Q: What does PBEsol give for Ga3Ge2NiSc3 [P-62m] (remark: without LO-TO splitting)?
A: The highest zone-center phonon is 270 cm-1.

Q: What does PBEsol give for the (001) surface of CrNiP [Pnma] (10.0 Å film) (remark: not the ground state; doubtful)?
A: The magnetic moment is 0.40 μB/atom.

Q: What does rev-vdW-DF2 give for the (10-11) face of Au2InMg4 [R-3m] (7.9 Å slab)?
A: The work function is 3.63 eV.

Task: estimate the PBEsol result for AuCu5Zn2 [Pbam].
Answer: density of states within about 0.4 eV of the Fermi level 0.291 states/eV per atom

Q: What does DSH give for Br substituting for I in Ba2AgO6I [R-3] (1 in 4)?
A: The theoretical gap between filled and empty levels is 2.598 eV.

Q: What does LDA give for a free-standing 2D crystal of At4MgSn [C2/m] (thickness 1 layer)?
A: The ionization potential is 5.46 eV.

Q: What does r2SCAN give for AuI6Tl [C2/m]?
A: The volume is 42.5 Å³/atom.

Q: What does SevenNet-0 (machine-learned potential) give for a neutral Sb-on-Ga antisite in Pb3Ga3Ge2SbO14 [P321] (46-atom cell, from the pure elements)?
A: The formation energy is 2.51 eV.

Task: estimate the LAK result for the (100) face of BLaS3 [P2_1/m] (20.1 Å slab) (remark: doubtful: it includes the strain energy of another functional's geometry).
Answer: surface energy 0.29 J/m2

Task: estimate the r2SCAN+SOC result for Ga2ScY2 [P4/mbm].
Answer: density of states within about 0.4 eV of the Fermi level 0.876 states/eV per atom

Task: estimate the r2SCAN+rVV10 result for a silver atom occupying a rhodium lattice site (11-fold site) in Rh5SiZr [P4/mmm] (site fraction 1/20) (remark: doubtful: it includes the strain energy of another functional's geometry).
Answer: substitution energy 0.88 eV

Q: What does r2SCAN give for a silicon atom occupying a tin lattice site in antiperovskite OSnSr3 (site fraction 1/7)?
A: The lattice constant a is 5.131 Å, the mean distance from the doped site to its 12 nearest neighbours is 3.596 Å and the change in volume per atom is -0.897 %.

Q: What does SevenNet-l3i5 (machine-learned potential) give for the (11-20) face of ClCsF6 [R-3] (11.8 Å slab)?
A: The surface energy is 0.02 J/m2.

Q: What does SCAN give for AgCu3Te4Ti [I222] (remark: doubtful: it includes the strain energy of another functional's geometry)?
A: The energy of mixing from Cu4TiTe4 and Ag4TiTe4 in the I-42m structure is 6.139 meV/atom.

Task: estimate the PBEsol result for the (110) face of GeIrMgRu [F-43m] (4.3 Å slab).
Answer: surface energy 1.73 J/m2

Task: estimate the HSE06 result for rock-salt indium(III) nitride.
Answer: theoretical widest gap near the Fermi level 0.991 eV and theoretical gap between filled and empty levels 0.991 eV
Measurements on InN (wurtzite, P63mc) find a band gap of 0.7 eV (298 K, approximate).

Task: estimate the r2SCAN+SOC result for the (11-20) face of CuGeSr [P6_3/mmc] (8.3 Å slab) (remark: doubtful: it includes the strain energy of another functional's geometry).
Answer: surface energy 1.01 J/m2

Task: estimate the HSE06 result for the (11-20) face of Hf2Mg3 [R-3m] (9.5 Å slab).
Answer: theoretical band gap 0.00 eV

Q: What does HSE06+D3 give for a free-standing 2D crystal of Cl4NaOTa [C2/m] (thickness 1 layer)?
A: The theoretical smallest direct gap is 4.305 eV and the hole mass (harmonic mean over directions) is 2.413 m_e.

Q: What does HSE06 give for Ca2FeMoO6 [P2_1/c] (remark: doubtful)?
A: The magnetic moment is 0.40 μB/atom.
When it is measured, the net moment is 0.36 μB/atom (give or take 0.1, with Fe on 4% of the Mo sites, at 5 K, by SQUID magnetometry, on a polycrystal).

Task: estimate the HSE06 result for a zinc atom occupying a germanium lattice site in Ga2GeSiSr3 [C2] (site fraction 1/5).
Answer: density of states within about 0.4 eV of the Fermi level 0.258 states/eV per atom

Task: estimate the rev-vdW-DF2 result for Cr substituting for Au in A15 Ta3Au [Pm-3n] (1 in 8).
Answer: density of states within about 0.4 eV of the Fermi level 1.015 states/eV per atom

Task: estimate the MACE-MPA-0 (machine-learned potential) result for Mo substituting for Fe in Fe2B [I4/mcm] (1 in 16).
Answer: substitution energy 0.41 eV

Task: estimate the vdW-DF-cx result for a neutral H interstitial in PtPdNi4 [F-43m] (24-atom cell).
Answer: density of states within about 0.4 eV of the Fermi level 1.696 states/eV per atom, spin polarisation near the Fermi level -45.49 %, net spin moment of the cell 10.31 μB and largest spin moment on one atom 0.602 μB